Calculated properties

Tb2LaSe4 (Cmcm, orthorhombic) by r2SCAN+rVV10 => B0 69 GPa
Pd5Pt2 (C2/m) by r2SCAN+rVV10 => mean atomic volume 14.8 Å3/atom
BiO2 (C2/c, monoclinic) by r2SCANh => static εr 24.6
Fe3B2 (Cmmm, orthorhombic) by r²SCAN => maximum on-site magnetic moment 2.86 Bohr magnetons, saturation magnetization 1.87 T, magnitude of the spin polarisation of the Fermi-level density of states 10 %, min(E_non-FM) − EFM 28 meV per magnetic atom
Y2N(0001) slab (R-3m, rhombohedral) by r2SCAN+rVV10 => work function Φ 3.95 eV
NaSr3 (Pm-3m) by r²SCAN => crystallographic density Dx 2.26 g cm⁻³, decomposition energy (negative if stable) 53 meV per atom, atomisation energy per atom 1.57 eV atom⁻¹, DOS at EF 0.95 per eV per atom
Sr2Ag12Al5 (R-3m), (11-23) surface by r²SCAN => γ_surf 1.02 J/m2
Bi2BaO4 (C2/m, monoclinic) by HSE => calculated minimum direct energy gap 4.05 eV, crystallographic density Dx 6.49 g cm⁻³, decomposition energy (negative if stable) -35 meV per atom
Ba5As3 (P63/mcm) by r²SCAN (remark: the magnetic order is undecided) => maximum on-site magnetic moment 0.06 Bohr magnetons, saturation magnetization 0.04 T
MnSr2O4 (I4/mmm, tetragonal) by r²SCAN => formation energy -2.77 eV atom⁻¹
jadeite (AlNaSi2O6) by r²SCAN => high-frequency dielectric constant ε∞ 2.73, minimum optical phonon frequency at q = 0 129 cm^-1, maximum zone-center phonon frequency with LO-TO splitting 1185 cm^-1, average frequency ω_avg of the polar lattice vibrations 308 cm^-1
BaCu2As2O8 (P21/c, monoclinic) by Meep, on r2SCAN with the gap of HSE06 => 365 nm extinction ratio as a wire-grid polarizer 0.0 dB, optical transmission through the wire-grid polarizer (WGP) at 365 nm 96 %
W7Ta(312) slab (P4/mmm, tetragonal) by r²SCAN => work function Φ 4.25 eV
half-Heusler RuTaSb by HSE => calculated energy gap 1.30 eV
Hf4NbGe4 (Pnma), (031) surface by r²SCAN => γ_surf 1.88 J/m2
LaYO2(O2) (Cm) by HSE => lattice thermal conductivity along the most conductive direction at room temperature from the Boltzmann transport equation with HSE06 8.25 W/(m K)
AgPS (Pnma, orthorhombic) by an independent-particle absorption spectrum (r2SCAN, shifted to HSE06's gap) => calculated absorption onset relative to the band gap 0.29 eV, birefringence value (Δn) at λ = 589 nm 0.659, refractive index at 589 nm 3.23
Sc3YS6 (R-3, rhombohedral) by r2SCAN+rVV10 => calculated minimum direct energy gap 2.18 eV
ZnSc2Y (Pnma, orthorhombic) by r²SCAN => crystallographic density Dx 4.22 g cm⁻³, decomposition energy (negative if stable) 64 meV per atom, atomisation energy per atom 3.57 eV atom⁻¹, DOS at EF 0.74 per eV per atom
ordered GaSb0.5P0.5 (I-42d, tetragonal) by HSE => calculated minimum direct energy gap 1.60 eV
ZrAg2Te3 (C2/m, monoclinic) by HSE => lattice thermal conductivity along the most conductive direction at room temperature from the Boltzmann transport equation with HSE06 1.14 W/(m K)
FeCu2GeSe4 (Pmn21, orthorhombic) by r²SCAN => maximum on-site magnetic moment 3.27 Bohr magnetons, saturation magnetization 0.00 T, min(E_non-FM) − EFM -13 meV per magnetic atom
GaTi2Si3 (Amm2, orthorhombic) by r²SCAN => crystallographic density Dx 4.75 g cm⁻³, decomposition energy (negative if stable) 10 meV per atom, atomisation energy per atom 4.90 eV atom⁻¹, DOS at EF 0.32 per eV per atom
4H-PbI2 by r2SCAN+rVV10 => κL along the highest-κ direction at room temperature (r2SCAN, BTE) 0.86 W/(m K)
V3TaO6 (R3, rhombohedral) by r2SCAN+U => crystallographic density Dx 6.59 g cm⁻³, decomposition energy (negative if stable) -15 meV per atom
Pd5Fe(100) slab (Cmmm, orthorhombic) by r²SCAN => γ_surf 1.80 J/m2
KYSe2O6 (Pnma, orthorhombic) by r²SCAN => mean atomic volume 16.8 Å3/atom; vs observed: volume 16.55 Å³/atom (298 K, diffraction)
W2LuLiO8 (P2/c, monoclinic) by HSE => calculated energy gap 5.08 eV
TaN(11-22) slab (P-62m, hexagonal) by r²SCAN => γ_surf 2.72 J/m2
Os3Co5 (Cmmm, orthorhombic) by r2SCAN+DMFT at 600 K with a fixed double counting (remark: with mostly assumed scattering) => electronic contribution to the thermal conductivity of the paramagnetic phase at 600 K (DMFT) 55.6 W/(m K)
La4Te3 (I-43d, cubic) by r2SCAN+rVV10 => a* − b* -21.2
LaRhI (P-3m1) by r²SCAN => mean atomic volume 32.7 Å3/atom